Calculated properties

Crystal, Space group, Method, Highest mode slope [cm-1/GPa], Highest mode Gruneisen parameter, Least Gruneisen parameter of modes from 50 cm-1, Bulk modulus [GPa], experimental value
hexagonal Ba5Al5Pb, "P-6m2, No. 187", r²SCAN, 11.3, 1.14, 0.89, 31, -
Rh2O3(II)-type Fe2O3, Pbcn, r2SCAN+U, 4.0, 1.30, -0.2, 215, Fe2O3 (R-3c): bulk modulus 206.6 GPa (adiabatic)
T2-phase Ta5GeB2, -, r²SCAN, 3.6, 1.49, 1.1, 248, -
tetragonal SnF2, -, r²SCAN, -4.5, -0.15, -1.1, 15, "SnF2 (monoclinic, C2/c): bulk modulus 17.19 GPa (single crystal, 293 K, adiabatic, Hill average of single-crystal constants, ultrasonic pulse)"
monoclinic Ba3Y2Cu2PtO10, "C2/m, No. 12", r²SCAN, 5.8, 1.05, 0.59, 114, -
tetragonal BaSe2S, "P-42_1m, No. 113", r2SCAN+rVV10, 2.1, 0.22, 0.1, 37, -
tetragonal Zn2GeSiP4, "I-4, No. 82", r²SCAN, 7.0, 1.31, -0.5, 89, -
triclinic ordered In0.5Ga1.5O3, "P-1, No. 2", r²SCAN, 5.0, 1.11, -0.7, 163, -
NiGa2O4, P4122, r2SCAN+U, 5.1, 1.49, 0.1, 213, -
tetragonal Mg2SnSiP4, "I-4, No. 82", r²SCAN, 8.6, 1.31, -1.3, 70, -
rock-salt NbC, Fm-3m, r²SCAN, 3.5, 2.14, 2.14, 311, bulk modulus 300 GPa (room-temperature experiment of Brown et al. 1966)
α-MgSO4, -, r²SCAN, 4.9, 0.27, 0.14, 71, bulk modulus 64.11 GPa (neutron powder diffraction to 6.4 GPa at room temperature)
LuAu2, I4/mmm, r²SCAN, 2.4, 2.20, 1.9, 119, -
RbGaCr2O8, C2/m, r²SCAN, 2.8, 0.06, -0.01, 24, -
LiNiO2, C2/m, r2SCAN+U, 2.6, 0.56, 0.56, 132, -
CdRhF6, R-3, r²SCAN, 2.5, 0.11, -0.5, 26, -
orthorhombic MoPt2, "Immm, No. 71", r²SCAN, 1.3, 2.16, 2.16, 294, -
orthorhombic CsGdSiS4, "P2_12_12_1, No. 19", r2SCAN+rVV10, 8.5, 0.40, 0.18, 27, -
monoclinic AlWO4, "C2/m, No. 12", r2SCAN+U, 4.7, 1.37, -4.1, 263, -
orthorhombic YAuAl, "Pnma, No. 62", r²SCAN, 4.3, 1.43, 1.3, 101, -
Ruddlesden–Popper BaLa2In2O7, -, r²SCAN, 8.0, 1.60, 0.47, 135, -
CaCu5-type NdPt5, -, r²SCAN, 2.8, 2.50, 2.2, 199, -
rhombohedral V5Al2C3, "R-3m, No. 166", r²SCAN, 3.7, 1.04, 1.0, 200, -
trigonal CaMg2As2, "P-3m1, No. 164", r²SCAN, 4.5, 0.86, 0.86, 55, -